{"formula": "HfGeN₂O", "sg": "No. 9", "case": "-1% biaxial strain in the (001) plane", "xc": "HSE06 hybrid DFT", "conduction-band effective mass [m_e]": 0.57}
{"formula": "PdTiNi₂Ge₂", "sg": "No. 187", "case": "on the lattice of PdCoNi2Ge2", "xc": "r2SCAN meta-GGA", "calculated band-gap energy [eV]": 0.00}
{"formula": "Sr₂FeAsO₆", "sg": "No. 87", "case": "spins ferromagnetic", "xc": "HLE17", "conduction-band effective mass [m_e]": 0.58}
{"formula": "MgY₂Ag", "sg": "No. 99", "xc": "AM05", "remark": "doubtful: it includes the strain energy of another functional's geometry", "formation energy from the elements [eV/atom]": -0.12}
{"formula": "Ni₄Si", "sg": "No. 129", "case": "on the lattice of Pt4Si", "xc": "GAM", "electronic density of states near the Fermi level (within about 0.2 eV) [states/eV per atom]": 1.476, "near-EF spin polarization [%]": -68.11, "highest spin moment of any atom [μ_B]": 0.793}
{"formula": "Al₅GaSb₅As", "sg": "No. 1", "xc": "HSE06 hybrid DFT", "theoretical density [g/cc]": 4.372, "average distance from each atom to its closest neighbor [Å]": 2.585, "unit-cell parameter a [Å]": 6.080, "b-axis lattice constant [Å]": 7.446, "c lattice constant [Å]": 8.604, "average Sb-site bond length (4 nearest neighbors) [Å]": 2.662}
{"formula": "CrIr₇", "sg": "No. 225", "case": "-1.5% biaxial strain in the (111) plane", "xc": "PBEsol+SOC", "total magnetic moment per atom [μ_B/atom]": 0.14}
{"formula": "As₄Te₅", "sg": "No. 11", "case": "at 2 GPa", "xc": "HSE06+D3", "calculated direct gap Eg,dir [eV]": 1.168}
{"formula": "Nb₆V₇", "sg": "No. 166", "xc": "DFT (PBEsol)", "theoretical density [g/cc]": 7.616, "average distance from each atom to its closest neighbor [Å]": 2.610, "unit-cell parameter a [Å]": 5.002, "c lattice constant [Å]": 27.59, "average distance from the V site to the atoms in its nearest-neighbour shell [Å]": 2.718}
{"formula": "Ta₃NbO₁₀", "sg": "No. 1", "xc": "r2SCAN meta-GGA", "longest center-to-vertex distance in the O coordination polyhedron [Å]": 2.197}
{"formula": "Cd₃BeSeTe₃", "sg": "No. 156", "xc": "DFT-LDA", "conduction-band effective mass [m_e]": 0.08}
{"formula": "BaSrTl₄O₄", "sg": "No. 10", "xc": "r²SCAN+rVV10", "theoretical density [g/cc]": 8.603, "average distance from each atom to its closest neighbor [Å]": 2.568, "unit-cell parameter a [Å]": 6.392, "b-axis lattice constant [Å]": 3.661, "c lattice constant [Å]": 9.371, "∠(a, c) of the conventional cell [°]": 103.1}
{"formula": "CrMn₂Pt", "sg": "No. 225", "xc": "LDA (VWN)", "remark": "doubtful", "electronic density of states near the Fermi level (within about 0.2 eV) [states/eV per atom]": 1.104, "average band velocity magnitude at EF [10⁵ m/s]": 2.989, "near-EF spin polarization [%]": -14.94, "highest spin moment of any atom [μ_B]": 3.531}
{"formula": "CuCoSe₂", "sg": "No. 115", "case": "on the lattice of MnCoSe2", "xc": "optB88-vdW", "total magnetic moment per atom [μ_B/atom]": 0.57}
{"formula": "HfSi₃O₈", "sg": "No. 12", "xc": "HSE06@PBE", "calculated band-gap energy [eV]": 5.52}
{"formula": "ZrTa₂Zn₃", "sg": "No. 123", "xc": "optB86b-vdW", "electronic density of states near the Fermi level (within about 0.2 eV) [states/eV per atom]": 0.488}
{"formula": "MoP2", "sg": "Cmc21", "case": "+1.6% biaxial strain in the (001) plane", "xc": "DFT (PBEsol)", "volume per atom [Å^3/atom]": 14.7}
{"formula": "MgCd₂Sc₆Pb₃", "sg": "No. 12", "xc": "MACE-MPA-0 (machine-learned potential)", "formation energy from the elements [eV/atom]": -0.31}
{"formula": "ZrCoSi", "sg": "No. 62", "case": "-3% biaxial strain in the (100) plane", "xc": "DFT (PBEsol)", "volume per atom [Å^3/atom]": 13.9}
{"formula": "LaPO₄ (lanthanum(III) phosphate)", "sg": "No. 88", "xc": "MACE-MPA-0 (machine-learned potential)", "remark": "without LO-TO splitting", "highest Γ-point phonon frequency [cm-1]": 938, "measured": "LaPO4 (P21/c): highest zone-centre phonon = 1092 cm⁻¹ (powder, 295 K, infrared absorption)"}
{"formula": "MgCd₂Zn₃S₆", "sg": "No. 156", "case": "+2% biaxial strain in the (11-20) plane, other dimensions held", "xc": "SCAN0", "calculated direct gap Eg,dir [eV]": 3.294}
{"formula": "L21 MnCo₂Al", "case": "-1.6% biaxial strain in the (110) plane", "xc": "MACE-MPA-0 (machine-learned potential)", "volume per atom [Å^3/atom]": 11.4}
{"formula": "LaMnSiN", "sg": "No. 129", "case": "-3.6% uniaxial strain along [001]", "xc": "BEEF-vdW", "calculated band-gap energy [eV]": 0.00}
{"formula": "Rb₄HfS₄", "sg": "No. 121", "case": "at 2 GPa", "xc": "rMGGAC", "calculated direct gap Eg,dir [eV]": 3.848}